| Formula | Space group | Case | Theory | Remark | Result | experiment |
|---|---|---|---|---|---|---|
| ordered Sn0.25Si0.75 | R3m, #160 | aluminum incorporated on the silicon sublattice (next to 4 Si), 1 in 21 | SCAN | doubtful: it includes the strain energy of another functional's geometry | substitution energy 0.15 eV | - |
| C16 Zr2Ni | - | hafnium incorporated on the zirconium sublattice, 1 in 16 | DFT (PBE) | - | lattice constant a 6.497 Å; lattice constant c 5.238 Å; mean distance from the doped site to its 15 nearest neighbours 3.155 Å; change in volume per atom -0.141 % | - |
| WMo2S6 | Cm | neutral Mo vacancy (site 2 of 2), 27-atom cell | PBE+D3(BJ) | - | mean outward shift of the defect site's first shell of neighbours -0.008 Å; largest shift of a host atom 0.080 Å | - |
| (10-10) ZrTa2C3 surface | P-3m1, #164 | 8.3 Å film | DFT (PBE) | - | work function 4.59 eV | - |
| (110) PtNi3Al4 surface | P4/mmm, #123 | 4.1 Å film | r2SCAN+rVV10 | - | work function 4.95 eV | - |
| Au3PS3 | R3c, #161 | neutral phosphorus vacancy, 28-atom cell, from the pure elements | DFT (PBEsol) | - | formation energy 2.46 eV | - |
| Ga2AlAs3 | P1 | neutral Ga vacancy (site 2 of 4), 24-atom cell, from the pure elements | PBE+D3 | doubtful: it includes the strain energy of another functional's geometry | formation energy 3.11 eV | - |
| Bi3SbS3Te3 | Cm | (010) surface, 4.2 Å film | HSE06@PBE | - | ionization potential 5.59 eV | - |
| Hf2VTiSi4 | Pm, #6 | tungsten incorporated on the vanadium sublattice, 1 in 4 | DFT (PBEsol) | - | substitution energy 0.70 eV | - |
| TaRuCoAl | P4mm | (110) surface, 8.8 Å film | DFT (PBE) | doubtful | density of states within about 0.2 eV of the Fermi level 0.446 states/eV per atom | - |
| ScAlN2 | P-4m2 | neutral Sc vacancy, 32-atom cell, from the pure elements | DFT (PBEsol) | doubtful: it includes the strain energy of another functional's geometry | formation energy 9.09 eV | - |
| CsBSe3 | P21/c, #14 | - | PBE0@PBE | - | theoretical band gap 3.32 eV | - |
| spinel Ge3N4 | - | carbon incorporated on the nitrogen sublattice, 12.5% C | DFT (PBE) | - | lattice constant a 8.365 Å; mean distance from the doped site to its 4 nearest neighbours 2.005 Å; change in volume per atom 1.909 % | - |
| (110) chalcopyrite BeSnAs2 surface | - | 4.0 Å film | RPBE | doubtful: it includes the strain energy of another functional's geometry | surface energy 0.57 J/m² | - |
| Ag2S | Cmcm, #63 | nitrogen incorporated on the sulfur sublattice, 1 in 8 | MACE-MPA-0 (machine-learned potential) | - | substitution energy 2.77 eV | - |
| ordered Cd0.25Hg0.25Zn0.5Se0.5S0.5 | Pm, #6 | - | DFT (PBEsol) | - | mean distance from S to its 4 nearest neighbours 2.445 Å; mean distance from Se to its 4 nearest neighbours 2.533 Å | - |
| SnSSe | P3m1 | Nb substituting for Sn (site 2 of 2), 25% Nb | PBE+D3(BJ) | doubtful: the moment doesn't fit the electron count, so bands are partly filled on this k-mesh | net spin moment of the cell 0.666 μB; largest spin moment on one atom 0.461 μB | - |
| ordered PbHf0.5Zr0.5O3 | R3m, #160 | - | DFT (PBE) | - | formation energy -2.55 eV per atom | - |
| Fe2CoPd | P4/mmm | (110) surface, 7.6 Å film | DFT (PBEsol) | - | density of states within about 0.2 eV of the Fermi level 0.871 states/eV per atom; spin polarisation near the Fermi level -61.43 %; largest spin moment on one atom 2.965 μB | - |
| α-PbO2-type SnO2 | Pbcn, #60 | - | DFT (PBE) | doubtful: it includes the strain energy of another functional's geometry | formation energy -1.66 eV per atom | SnO2 (rutile, P42/mnm): formation enthalpy = -138.8 kcal/mol |
| TiTa | Cmmm | - | DFT (PBEsol) | - | lattice constant a 3.225 Å; lattice constant b 4.576 Å; lattice constant c 4.608 Å; density 11.18 g/cm³; mean distance to the nearest neighbour 2.799 Å; shortest distance between two atoms 2.799 Å | - |
| MnNiCl2Br2 | C2/m, #12 | isolated sheet, 1 layer | DFT-LDA | - | ionization potential 5.94 eV | - |
| D1a MoNi4 | - | - | MACE-MPA-0 (machine-learned potential) | - | volume 11.8 Å³ per atom | volume = 11.66 Å³/atom (diffraction) |
| Zn3S2Se | Cm, #8 | - | HSE06 hybrid DFT | - | theoretical widest gap near the Fermi level 2.868 eV; theoretical gap between filled and empty levels 2.868 eV | - |
| BaSr2Hf3O9 | P4/mmm, #123 | neutral antisite barium on the strontium sublattice, 30-atom cell, from the pure elements | DFT-LDA | doubtful: it includes the strain energy of another functional's geometry | formation energy -0.29 eV | - |
| CdZnO2 | - | (11-20) film, about 8 Å thick (on the ordered crystal's own axes), with Mg for the outermost Cd | DFT (PBEsol) | - | electron affinity 4.49 eV | - |
| (001) anticotunnite Na2S surface | - | 16.6 Å film | HSE06@PBE | - | electron affinity 1.78 eV | - |
| ordered In0.75Ga0.25P0.5As0.5 | Amm2, #38 | neutral antisite gallium on the indium sublattice (site 2 of 2), 32-atom cell, from the pure elements | PW91 | doubtful: it includes the strain energy of another functional's geometry | formation energy -0.35 eV | - |
| AlGaO3 | R3c | neutral Al-on-Ga antisite, 40-atom cell, from the pure elements | DFT (PBE) | doubtful: it includes the strain energy of another functional's geometry | formation energy -3.11 eV | - |
| Cd2PCl | R3m | (11-20) surface, 6.5 Å film | r2SCAN+D4 | - | surface energy 0.36 J/m² | - |
| HfSn2S5Se | Cm | - | HSE06@PBE | - | theoretical band gap 1.33 eV | - |
| (010) TiMo surface | Cmmm, #65 | 11.7 Å film | PET-MAD-S 1.6 (machine-learned potential) | - | surface energy 2.38 J/m² | - |